{"formula": "SnGe3Si", "sg": "Cm, no. 8", "case": "neutral germanium-on-silicon antisite defect (site 2 of 2), 30-atom cell", "xc": "HSE06", "electronic DOS in a window of about ±0.4 eV centered on the Fermi energy [states/eV per atom]": 0.025}
{"formula": "Mg2ScZn intermetallic", "sg": "P4mm, no. 99", "case": "(1 1 0)-oriented surface, 8.9 Å film", "xc": "vdW-DF", "remark": "doubtful", "electronic DOS in a window of about ±0.2 eV centered on the Fermi energy [states/eV per atom]": 0.821}
{"formula": "Mg6Rh2Pd", "sg": "P-3m1", "xc": "PBEsol", "remark": "without LO-TO splitting", "highest optical phonon frequency at Γ [cm^-1]": 332}
{"formula": "Sc8Ag4ZnCd3 intermetallic", "sg": "Fmm2, no. 42", "xc": "PBEsol", "atomic volume [Å³ per atom]": 19.9}
{"formula": "Nb4AuSiC2", "sg": "P-6m2, no. 187", "xc": "HSE06", "electronic DOS in a window of about ±0.2 eV centered on the Fermi energy [states/eV per atom]": 0.355}
{"formula": "Ba3Nb2TiO9", "sg": "P-3m1", "case": "neutral O vacancy (next to 2 Nb), 30-atom cell, from the pure elements", "xc": "r2SCAN", "E_form [eV]": 6.84}
{"formula": "stishovite (silica)", "case": "(1 0 0)-oriented surface, 8.4 Å film", "xc": "LDA", "electron affinity [eV]": 4.10, "measured": "SiO2 (amorphous): electron affinity 0.9 eV (298 K)"}
{"formula": "K4Pd2Te3Se", "sg": "Cm, no. 8", "xc": "PBEsol", "hole effective mass (harmonic mean over directions) [m0]": 1.639, "G_VRH [GPa]": 6.21, "E_Hill [GPa]": 17.20, "highest Gamma-point phonon wavenumber of the calculated cell [cm^-1]": 214.0, "excess enthalpy over a mechanical mixture of Cmc21 K2PdSe2 and Cmc21 K2PdTe2 [meV/atom]": 9.374, "polycrystalline Poisson's ratio ν (Hill average)": 0.384}
{"formula": "CrCo5Al4 intermetallic", "sg": "P4/mmm, no. 123", "case": "(1 1 0)-oriented surface, 4.0 Å film", "xc": "PET-OMat-S (machine-learned potential)", "surface energy σ [J m-2]": 2.13}
{"formula": "NbVMo2B4", "sg": "Amm2", "case": "(010) surface, 7.9 Å film", "xc": "r2SCAN", "mean nearest-neighbour distance [angstrom]": 2.025, "distance between the top and bottom atomic planes of the slab [angstrom]": 6.366, "minimum interatomic distance [angstrom]": 1.725}
{"formula": "FePd6Al", "sg": "P4/mmm", "case": "neutral Al-on-Fe antisite, 32-atom cell", "xc": "r2SCAN+rVV10", "electronic DOS in a window of about ±0.4 eV centered on the Fermi energy [states/eV per atom]": 0.684, "spin polarisation near the Fermi level [%]": -13.01, "total spin moment per cell [Bohr magnetons]": 14.26, "maximum site-projected spin moment [Bohr magnetons]": 3.601}
{"formula": "Y3Rh2AgIn3 intermetallic", "sg": "P31m, no. 157", "case": "neutral yttrium-on-rhodium antisite defect, 27-atom cell, from the pure elements", "xc": "PBEsol", "E_form [eV]": 2.32}
{"formula": "strontium lanthanum iron oxide (Sr2LaFe3O9)", "sg": "P-3m1, no. 164", "xc": "vdW-DF-C09", "electronic DOS in a window of about ±0.4 eV centered on the Fermi energy [states/eV per atom]": 0.329, "spin polarisation near the Fermi level [%]": -47.23, "maximum site-projected spin moment [Bohr magnetons]": 2.738, "measured": "Sr2LaFe3O9 (phase not stated): ordered moment 2.8 μB (for Fe, Fe5+ site, charge-ordered state, approximate, neutron diffraction)"}
{"formula": "Ti3Cu2Al intermetallic", "sg": "P4/mmm, no. 123", "case": "platinum replacing copper, 1 in 8", "xc": "r2SCAN", "substitution energy E_sub [eV]": -1.83}
{"formula": "yttrium scandium nitride (YSc2N)", "sg": "R-3m, no. 166", "xc": "r2SCAN", "lattice parameter a [angstrom]": 3.282, "c [angstrom]": 25.43, "theoretical density [g cm⁻³]": 4.051, "mean nearest-neighbour distance [angstrom]": 2.505, "minimum interatomic distance [angstrom]": 2.245}
{"formula": "Mn3Fe4Co2Ni", "sg": "Pmmm", "xc": "PBEsol", "remark": "doubtful; without LO-TO splitting", "highest optical phonon frequency at Γ [cm^-1]": 287}
{"formula": "Hf3Ta2S3Se7", "sg": "P3m1", "case": "neutral Se vacancy (site 7 of 7), 45-atom cell, from the pure elements", "xc": "optB88-vdW", "remark": "doubtful: it includes the strain energy of another functional's geometry", "E_form [eV]": 3.77}
{"formula": "LaMn6Sn4Ge2", "sg": "P6/mmm", "xc": "MACE-MPA-0 (machine-learned potential)", "lowest ω_opt(Γ) (< 0 if imaginary) [cm^-1]": 73.33}
{"formula": "niobium vanadium carbide (Nb2V2C3)", "sg": "C2/m, no. 12", "case": "(0 0 1)-oriented surface, 5.0 Å film", "xc": "HSE03", "computed E_gap [eV]": 0.00}
{"formula": "Mg2PtPd intermetallic", "sg": "Cmmm, no. 65", "case": "neutral platinum vacancy defect, 32-atom cell", "xc": "HSE06", "electronic DOS in a window of about ±0.4 eV centered on the Fermi energy [states/eV per atom]": 0.221}
{"formula": "LaYGa2Al2 intermetallic", "sg": "P-3m1, no. 164", "case": "neutral aluminum vacancy defect, 24-atom cell", "xc": "r2SCAN", "electronic DOS in a window of about ±0.4 eV centered on the Fermi energy [states/eV per atom]": 0.566}
{"formula": "Nb2MoW5 intermetallic", "sg": "Immm, no. 71", "xc": "OFR2", "electronic DOS in a window of about ±0.4 eV centered on the Fermi energy [states/eV per atom]": 0.430, "excess enthalpy over a mechanical mixture of Immm NbMo3 and Immm NbW3 [meV/atom]": 8.977}
{"formula": "IrIn2 intermetallic", "sg": "Fm-3m, no. 225", "case": "neutral indium interstitial, 24-atom cell", "xc": "r2SCAN-L", "electronic DOS in a window of about ±0.4 eV centered on the Fermi energy [states/eV per atom]": 0.411}
{"formula": "ferroelectric LiTaO3", "sg": "R3c", "case": "Co substituting for Ta, 1 in 8", "xc": "PBEsol", "computed largest E_g near the Fermi energy [eV]": 1.083, "computed gap between the highest occupied and lowest unoccupied levels [eV]": 0.000, "measured": "undoped LiTaO3 (R3c): band gap 4.71 eV (UV absorption edge)"}